Simulation summary

Formula; Space group; Case; Functional; Result; measured
paraelectric LiNbO3; R-3c, #167; -; SevenNet-0 (machine-learned potential); volume 11.2 Å³ per atom; volume 10.29 Å³/atom (diffraction)
TiC; -; film, in (001) orientation,, slab thickness of about 13 Å; r²SCAN; density of states within about 0.2 eV of the Fermi level 0.128 states/eV per atom; -
ScInAl2N4; P2/m, #10; -; PBE; "calculated widest gap near the Fermi level 1.863 eV; calculated gap between filled and empty levels 1.863 eV"; -
CuAuIn2; Cmmm, #65; -; PBE; density of states within about 0.4 eV of the Fermi level 0.382 states/eV per atom; -
GaAlN2; R3m, #160; -; PBEsol; "mean electronic relative permittivity 5.226; long-wavelength refractive index (mean over directions) 2.286; birefringence (extraordinary less ordinary index) -0.002"; Al0.5Ga0.5N (alloy, P63mc): electronic permittivity 4.4 (film, in the basal plane, infrared ellipsometry)
Al4HfZrC5; R3m, #160; neutral C monovacancy (V_C) (site 5 of 5), 33-atom supercell, referenced to the pure elements; LDA; formation energy 0.29 eV; -
Bi3SbSeTe5; Cm; -; PBE; shortest distance between two atoms 2.857 Å; -
AcN; P63mc; Hf substituting for Ac, 1 in 18; r²SCAN; "lattice constant a 4.222 Å; lattice constant c 6.284 Å; mean distance from the doped site to its 4 nearest neighbours 2.103 Å; change in volume per atom -2.797 %"; -